Calculated properties

According to OFR2, Li2CdI4 (Cmmm, No. 65) has a mean electron effective mass of 0.41 electron masses.
At the TPSS level, L12 titanium trialuminide (Pm-3m, No. 221) shows a density of states within about 0.2 eV of the Fermi level of 0.586 states/eV per atom and a mean Fermi velocity of 5.175 10⁵ m/s.
According to vdW-DF3-opt1, AgGaSnO4 (I-4, No. 82) (remark: doubtful) has a hole mass (harmonic mean over directions) of 2.820 m_e.
At the PBEsol level, NbInO2 (R-3m) shows a lowest optical phonon at the zone centre (negative if imaginary) of 43.42 cm⁻¹.
According to LDA, Ga2AlBP4 (P3m1, No. 156) has a calculated smallest direct gap of 0.685 eV.
According to vdW-DF-C09, ScAu2Si2 (I4/mmm) has a density of states within about 0.2 eV of the Fermi level of 0.272 states/eV per atom.
At the PBEsol+D4 level, RbMgH2F (P4/mmm, No. 123) (+2.25% uniaxial strain along [110], other dimensions held) (remark: without LO-TO splitting) shows a highest zone-center phonon frequency of 1071 cm⁻¹.
At the PBEsol level, B2PSb (R3m) (+1.5% uniaxial strain along [0001]) (remark: doubtful: the gap is so narrow that the bands may be crossed or inverted) shows a calculated smallest direct gap of 1.025 eV.
At the BLYP level, ordered ZnSn0.5Si0.5N2 (I-4, No. 82) shows a mean electron effective mass of 0.17 electron masses.
At the PET-OMat-S (machine-learned potential) level, SrCa3Zn2 (P4mm) shows a formation energy of -0.16 eV per atom.
According to r²SCAN, Ga4PAs2Sb (Pmm2) (remark: doubtful) has a hole mass (harmonic mean over directions) of 0.124 m_e.
At the r²SCAN level, AgCNS (C2/c) (at 4 GPa) shows a calculated band gap of 2.39 eV. When AgCNS (C2/c) is measured, the band gap is 3.4 eV (powder, nanostructure, diffuse reflectance).
At the HSE06 level, Mg2MoPt3 (P4/mmm, No. 123) shows a density of states within about 0.2 eV of the Fermi level of 0.316 states/eV per atom.
According to HSE06, Ge7C (Cm, No. 8) (on the lattice of Si7C) has a density of states within about 0.2 eV of the Fermi level of 0.064 states/eV per atom.
According to PBEsol+D4, Cs2KOI (P4/mmm, No. 123) has a transverse speed of sound in a polycrystal of 1.614 km/s and an elastic Debye temperature of 163.1 K.
At the BEEF-vdW level, LuCuSi (P63/mmc) shows a formation energy of -0.59 eV per atom.
According to r2SCAN+D3(BJ), SiAsH (R3m, No. 160) (on the lattice of SiPH) has a mean distance to the nearest neighbour of 1.756 Å and a mean distance from the As site to its 3 nearest neighbours of 2.307 Å.
According to PBEsol+SOC, Cu3In2FeS6 (C2, No. 5) (remark: not the ground state) has a density of states within about 0.4 eV of the Fermi level of 0.367 states/eV per atom, a largest spin moment on one atom of 3.144 μB and a largest orbital moment on one atom, in size of 0.055 μB.
At the r²SCAN level, SiSn (R-3m) shows a volume of 27.1 Å³ per atom.
At the r2SCAN+SOC level, MgCd4SeTe4 (Imm2) shows a mean electron effective mass of 0.11 electron masses.
According to LAK, ordered WSnS0.5Se3.5 (P3m1, No. 156) (remark: doubtful: it includes the strain energy of another functional's geometry) has a formation energy of -0.16 eV per atom.
According to r²SCAN, NbPd (P4/nmm, No. 129) has a calculated band gap of 0.00 eV.
According to rSCAN, Sc2NiAg (P4/mmm) has a density of states within about 0.2 eV of the Fermi level of 0.730 states/eV per atom and a mean Fermi velocity of 4.637 10⁵ m/s.
According to HSE06, BaPtAl3 (I4mm, No. 107) (on the lattice of BaPtSi3) has a lowest optical phonon at the zone centre (negative if imaginary) of 84.58 cm⁻¹.
At the rMS-RPBEl level, Ir2CrGaO8 (Immm, No. 71) shows a calculated band gap of 0.00 eV.
According to BEEF-vdW, CsCuClI (Cmcm, No. 63) has a formation energy of -1.22 eV per atom.
At the SOGGA level, Ca3Hf2ZrN6 (C2/m) (remark: doubtful) shows a mean electron effective mass of 0.24 electron masses.
At the PBEsol level, V3Zn (Cmmm, No. 65) shows a bulk modulus of 173 GPa.
According to PBEsol, ordered Ca0.5Ba0.5TiO3 (Amm2, No. 38) has a volume of 12.4 Å³ per atom.
According to rVV10, TiSnPtS6 (R3, No. 146) (at 8 GPa) has a lowest optical phonon at the zone centre (negative if imaginary) of -71.04 cm⁻¹.
According to SevenNet-l3i5 (machine-learned potential), ordered CaCuSb0.25As0.75 (I4mm, No. 107) has a formation energy of -0.72 eV per atom.
At the r2SCAN+rVV10 level, Ta2NbTiS8 (Pmm2, No. 25) shows a net magnetic moment of 0.22 μB per atom.